First-principles data

FeCoNi2B4 (Pm) by DFT (PBE) -> cell volume per atom 8 Å^3/atom
NiAs-type RhBi by DFT (PBE) -> cell volume per atom 22 Å^3/atom; vs observed: volume 20.55 Å³/atom (diffraction)
In2NP (P-4m2) by revPBE -> cell volume per atom 22 Å^3/atom
CoNiSi4 (P4/mmm), uniaxially strained by +0.75% along [001] by PET-MAD-S 1.6 (machine-learned potential) -> cell volume per atom 13 Å^3/atom
TaV2NbSi4 (Pmmm) by DFT (PBEsol) -> cell volume per atom 14 Å^3/atom
cubic lanthanum aluminate (Pm-3m), (111) in-plane biaxial strain of +1.5% by DFT (PBEsol) -> cell volume per atom 11 Å^3/atom; vs observed: unstrained LaAlO3 (Pm-3m): volume 11.08 Å³/atom (diffraction)
InAl2P3 (P3m1) by PBE+D3(BJ) -> cell volume per atom 22 Å^3/atom
In2HfMnSi2 (P-3m1) by DFT (PBE) -> cell volume per atom 19 Å^3/atom
Sr3ScNiO6 (R-3c) by PBE+U -> cell volume per atom 14 Å^3/atom
tin nitride (I-43d) by PET-OMAD-S (machine-learned potential) -> cell volume per atom 15 Å^3/atom
ScAlN2 (R-3m), (10-10) in-plane biaxial strain of +1% by DFT (PBEsol) -> cell volume per atom 10 Å^3/atom
Pb3Sn3STe5 (Pmmm), uniaxially strained by +1.5% along [001] by r2SCAN+rVV10 -> cell volume per atom 32 Å^3/atom
molybdenum phosphide (P-6m2), (0001) in-plane biaxial strain of -1.2% by optB88-vdW -> cell volume per atom 15 Å^3/atom; vs observed: unstrained MoP (P-6m2): volume 14.35 Å³/atom (diffraction)
GeSi7 (Pm) by DFT (PBEsol) -> cell volume per atom 20 Å^3/atom
Sn5Cd3O8 (Cm), (001) in-plane biaxial strain of +1.2% by rVV10 -> cell volume per atom 18 Å^3/atom
GaAl2N2Sb (P21) by DFT (PBE) -> cell volume per atom 15 Å^3/atom